Calculated properties

Task: estimate the r²SCAN result for a Cl-for-Te substitution (next to 3 In) in Ag1 In5 Te8 [P-42m, no. 111] (on 1 of 16 sublattice sites).
Answer: substitution energy 0.03 eV

Q: What does HISS+SOC give for the (101) facet of Au1 Ir2 Si2 [I4/mmm, no. 139] (thickness t = 10.4 Å) (remark: doubtful: it includes the strain energy of another functional's geometry)?
A: The surface energy is 2.26 J/m2.

Task: estimate the HSE result for C6 Nb2 Sc3 Ta1 [C2/m, no. 12] (remark: doubtful: it includes the strain energy of another functional's geometry).
Answer: formation energy -0.78 eV/atom

Q: What does vdW-DF3-opt1 give for the (10-10) surface of Mg2Pd3Sb [P-3m1] (11.7 Å film) (remark: doubtful: it includes the strain energy of another functional's geometry)?
A: The surface energy is 1.23 J/m2.

Q: What does HSE give for the (11-20) facet of Al2 Ni1 Sr1 [R-3m, no. 166] (thickness t = 8.3 Å)?
A: The calculated band gap is 0.00 eV.

Task: estimate the r²SCAN result for Heusler TiCu2Al.
Answer: lattice constant a 5.984 Å
Experimentally, it has a = 6.024 Å (diffraction).

Task: estimate the r²SCAN result for the (11-20) facet of La1 O6 Sb1 Sn1 [P312, no. 149] (thickness t = 5.3 Å).
Answer: mean distance to the nearest neighbour 1.974 Å, distance between the film's outermost nuclei 4.504 Å and shortest distance between two atoms 1.872 Å

Q: What does GGA-PBEsol give for Ge1 Si5 Ta1 Ti2 [P1, no. 1]?
A: The formation energy is -0.61 eV/atom.

Q: What does HISS give for the (110) surface of TiTaNiAu [P4mm] (6.7 Å film)?
A: The work function is 4.60 eV.

Task: estimate the GGA-PBEsol result for a neutral vacancy on the Pb sublattice (next to 6 S) in Pb3 S2 Se1 [P4/mmm, no. 123] (24-atom simulation cell).
Answer: calculated widest gap near the Fermi level 0.271 eV and calculated gap between filled and empty levels 0.000 eV

Task: estimate the LAK result for Ag substituting for Mg in MgO [Fm-3m] (1 in 16) (remark: doubtful: it includes the strain energy of another functional's geometry).
Answer: substitution energy 7.23 eV

Task: estimate the GGA-PBEsol result for trirutile WV2O6.
Answer: density of states within about 0.4 eV of the Fermi level 0.564 states/eV per atom, spin polarisation near the Fermi level 46.05 % and largest spin moment on one atom 1.285 μB
When it is measured, the ordered moment is 0.9 μB (for V, neutron powder diffraction).